MACE-MPA-0 (machine-learned potential) run on CdHgSSe (P3m1), -1.6% strain applied along the [0001] axis finished: average volume per atom = 28.5 Å³/atom
GW (G0W0 from PBE) run on Li2TaAsO6 (P4/m), constrained to the Li2TaNbO6 lattice finished: calculated smallest direct gap = 2.284 eV
DFT (PBEsol) run on CuPt-ordered InGaSb2 (R3m), -2.4% (0001) biaxial strain (remark: without LO-TO splitting) finished: ω_max(Γ) = 211 1/cm
r2SCAN+D3(BJ)-ATM run on aluminum oxide (Al2O3) (Pna2_1), -1% (001) biaxial strain finished: average volume per atom = 8.8 Å³/atom; vs experiment: unstrained Al2O3 (Pna21): volume 8.97 Å³/atom (diffraction)
DFT (PBE) run on 1H-CaAlSi (P-6m2), +0.5% biaxial strain in the (0001) plane finished: cell length a = 4.226 Å, cell length c = 4.361 Å, mass per unit volume = 2.342 g cm⁻³, mean nearest-neighbour distance = 2.717 Å, d_min(Ca–first shell) = 3.272 Å, longest Ca bond length in the first coordination shell = 3.272 Å; vs experiment: unstrained CaAlSi (hexagonal 1H, flat AlSi planes, P-6m2): a = 4.196, c = 4.414 Å (single crystal, synchrotron x-ray and neutron diffraction)
DFT (PBEsol) run on germanium(II) oxide (GeO), 2D sheet finished: CBM effective mass = 0.69 mₑ
GFN1-xTB (tight binding) run on W3MoS6Se2 (Imm2), +1% (010) biaxial strain finished: CBM effective mass = 0.72 mₑ
vdW-DF run on cubic AlLaO3 (Pm-3m) finished: CBM effective mass = 0.74 mₑ
DFT (PBEsol) run on lutetium niobate (LuNbO4) (P-4m2), under 16 GPa finished: average volume per atom = 10.3 Å³/atom
DFT (PBE) run on tetragonal SrTiO3 (I4/mcm) finished: mass per unit volume = 4.996 g cm⁻³, mean nearest-neighbour distance = 2.111 Å, cell length a = 5.558 Å, cell length c = 7.898 Å, shortest distance between titanium and a neighbouring atom = 1.973 Å; vs experiment: a = 5.51, c = 7.798 Å (tetragonal, below 105 K); SrTiO3 (Pm-3m): density 5.123 g/cm³ (298 K)
DFT (PBE) run on MoWS4, 2D sheet, in-plane uniaxial ε = +4.5%, ⊥ shortest lattice translation finished: hole conductivity effective mass (directional harmonic mean) = 2.008 mₑ, strain-induced change in total energy = 21.50 meV/atom, uniaxial membrane stress (negative in compression) = 5.149 N/m
r2SCAN meta-GGA run on V5B2Si T2 phase, +1% strain applied along the [110] axis finished: electronic density of states near the Fermi level (within about 0.4 eV) = 0.434 states/eV per atom, strain-induced change in total energy = 1.446 meV/atom, tension-positive uniaxial stress = 4.158 GPa
DFT-LDA run on CaPbHf2O6 (Amm2) (remark: doubtful: it includes the strain energy of another functional's geometry) finished: ΔEf = -3.45 eV/atom
DFT (PBEsol) run on SnGeSi3 (Cm) finished: average volume per atom = 23.2 Å³/atom
PBE+D3(BJ) run on TaMoS3Se (P3m1) finished: average volume per atom = 18.6 Å³/atom
DFT-LDA run on Zr3Si3P8 (P-6) finished: electronic density of states near the Fermi level (within about 0.4 eV) = 0.355 states/eV per atom
SCAN run on SrCdHf2O6 (Fm-3m) finished: ΔEf = -3.14 eV/atom
SCAN run on Co3NiSi8 (I4/mmm), +2% biaxial strain in the (001) plane finished: average volume per atom = 12.7 Å³/atom
DFT (PBEsol) run on BaSi (Cmcm) finished: ΔEf = -0.47 eV/atom; vs experiment: formation enthalpy -100.2 kJ/mol (powder, Knudsen effusion vapour pressures)
MACE-MPA-0 (machine-learned potential) run on In4Ga2As3Sb3 (Amm2) finished: ΔEf = 0.01 eV/atom
DFT (PBE) run on HfTiAs2Br2, 2D sheet, +4% in-plane biaxial strain finished: mean nearest-neighbour distance = 2.635 Å, distance between the outermost atomic planes = 3.126 Å, d_min(Hf–first shell) = 2.626 Å, longest Hf bond length in the first coordination shell = 2.866 Å
DFT (PBEsol) run on CdMnSe2 (Cm), +0.75% uniaxial strain along [001] finished: CBM effective mass = 0.15 mₑ
DFT (PBEsol) run on LuNbS6, 2D sheet, in-plane uniaxial ε = -1.5%, ⊥ shortest lattice translation finished: in-plane transverse strain = 0.154 %
r2SCAN meta-GGA run on FeCoNi2 (Pmm2), -0.5% strain applied along the [001] axis finished: magnetization M = 1.51 μB/atom